DFT results

## Os4Sc11(100) in Fm-3m, no. 225
r2SCAN results
surface energy γ: 1.63 J m-2

## PtGeTe in P213, no. 198
r2SCAN+rVV10 results
ΔH_f: -0.49 eV/atom

## Ti2MnZnO6 in R3, no. 146
HSE06 results
largest local moment: 4.17 μ_B
magnetization: 0.00 T
energy by which FM order is favored over the best competing order: -3 meV per magnetic atom

## Pt5Mn2Ge in Pbam, no. 55
r2SCAN results
shear modulus: 72 GPa
E: 193 GPa

## ThBi2 in Pnma
r2SCAN results
mass density: 11.12 g/cc
ΔE vs. competing phases: 7 meV per atom
atomisation energy per atom: 4.16 eV/atom
N(E_F): 0.09 per eV per atom

## W2FeYO8(010) in P-1, no. 2
r2SCAN+U results
H adsorption energy at an anion site: 0.04 eV

## ordered Ni5Sn0.5Ge0.5O10B2 in P21/m, no. 11
r2SCAN+U results
magnetic moment per atom: 0.00 μ_B/atom

## Sc4C3 in I-43d, no. 220
PBEsol results
mass density: 3.95 g/cc
ΔE vs. competing phases: -32 meV per atom

## ThPb3 in Pm-3m
r2SCAN results
magnetic moment per atom: 0.00 μ_B/atom

## SrCaLaNbO6 in Pc
r2SCAN results
ΔH_f: -3.37 eV/atom

## Hg2MgSe2S in Cmc21, no. 36
r2SCAN+rVV10 results
remark: without LO-TO splitting
ω_max(Γ): 362 1/cm

## TiIr3Al2 in P-3m1, (11-20) surface
r2SCAN results
surface energy γ: 1.70 J m-2

## UK4O5 in P-1, no. 2
r2SCAN results
formation energy of a surface O vacancy: 4.37 eV

## AgCdGaTe3 in C2221, Ag vacancy
the study of a defect (r2SCAN, against HSE06's band edges) results
defect formation energy (DFE) with E_F at the center of the band gap, under defect-favoring growth conditions: 0.15 eV

## CrTeBr in Pmmn, no. 59
r2SCAN+rVV10 results
ΔH_f: -0.71 eV/atom

## ordered Cd0.75Zn0.25S(110) in P-43m, no. 215
r2SCAN+rVV10 results
E_vac − E_CBM (semilocal DFT): 4.62 eV
semilocal IP: 6.34 eV

## AlFe5Si4 in P212121, no. 19
r2SCAN results
shear modulus: 113 GPa
E: 285 GPa

## SrO3(100) in Aea2, no. 41
r2SCAN results
E_vac − E_VBM: 4.31 eV

## Mg2Ge3O8 in P63mc, no. 186
HSE06 results
computed E_g (direct): 4.89 eV
computed band gap with SOC: 4.84 eV
mass density: 4.92 g/cc
ΔE vs. competing phases: 49 meV per atom

## FeNdO3 in Pnma, no. 62
r2SCAN results
mean atomic volume: 11.8 Å^3/atom
observed: volume = 11.82 Å³/atom (293 K, diffraction)

## ReB2-type MnB2(20-21)
r2SCAN results
surface energy γ: 2.70 J m-2

## W5Ta6Ti(123) in Immm, no. 71
r2SCAN+rVV10 results
surface energy γ: 3.23 J m-2

## Ca4ZnO5 in I4
r2SCAN+rVV10, averaged at 300 K results
average hole effective mass: 2.64 m_0

## Zn4Pd4La3 in Immm, no. 71, neutral v_Zn
r2SCAN results
change in total cell magnetization due to one vacancy: 0.00 μ_B